How well do first-principles methods describe C6H8IN3O2 (P-1)?

Volume
- experiment: 11.45 Å³/atom (298 K, diffraction)
- calculated, r²SCAN+rVV10: 10.52 Å³/atom